Calculated properties

| crystal | symmetry | case | functional | remark | ionization potential [eV] | observed |
|---|---|---|---|---|---|---|
| BiSbTe<sub>3</sub> | C2/m, #12 | sheet, 2-layer stack | HSE06@PBE | - | 5.06 | - |
| ScInN2 | R-3m | (10-10) surface, 3.8 Å film | vdW-DF-C09 | - | 4.48 | - |
| (11-20)-oriented Zn<sub>3</sub>SSe<sub>2</sub> surface | P3m1, #156 | 4.0 Å thin film | HSE06@PBE | - | 6.68 | - |
| SnPtS<sub>4</sub> | P2/m, #10 | sheet, 2-layer stack | r2SCAN | - | 6.39 | - |
| zinc-blende ZnSe | F-43m | (110) surface, 8.0 Å film | TPSS | - | 5.73 | ionisation energy = 6.82 eV ((110) face) |
| ZrSn2S6 | - | sheet | r2SCAN | - | 6.98 | - |
| GaAl4Sb5 | Imm2 | (100) surface, 6.5 Å film | HSE06 | - | 5.29 | - |
| alpha-GeTe | R3m | (11-20) surface, 22.9 Å film | optB86b-vdW | - | 4.76 | - |
| WS<sub>2</sub> | - | neutral S antisite on the W site in a sheet, supercell size: 36 atoms | HSE06 | - | 5.63 | - |
| (1 0 0)-oriented Te<sub>2</sub>Se surface | C2, #5 | 14.4 Å thin film | PBEsol | - | 4.67 | - |
| 3R-MoSe<sub>2</sub> | R3m, #160 | sheet, 1 monolayer | r2SCAN+rVV10 | - | 5.53 | - |
| Li2SnN2 | P-3m1 | (11-20) surface, 4.9 Å film | r2SCAN | - | 4.42 | - |
| (11-20)-oriented MgZnO<sub>2</sub> surface | R3m, #160 | 8.1 Å thin film | r2SCAN+rVV10 | - | 5.61 | - |
| CrSiTeS<sub>2</sub> | - | sheet | rSCAN | not the ground state | 5.79 | - |
| (1 1 0)-oriented rocksalt MgSe surface | Fm-3m, #225 | 5.8 Å thin film | PBE | - | 4.55 | - |
| GaAlTe<sub>2</sub> | - | sheet, biaxial strain ε<sub>∥</sub> = -0.8% | HSEsol | doubtful | 5.89 | - |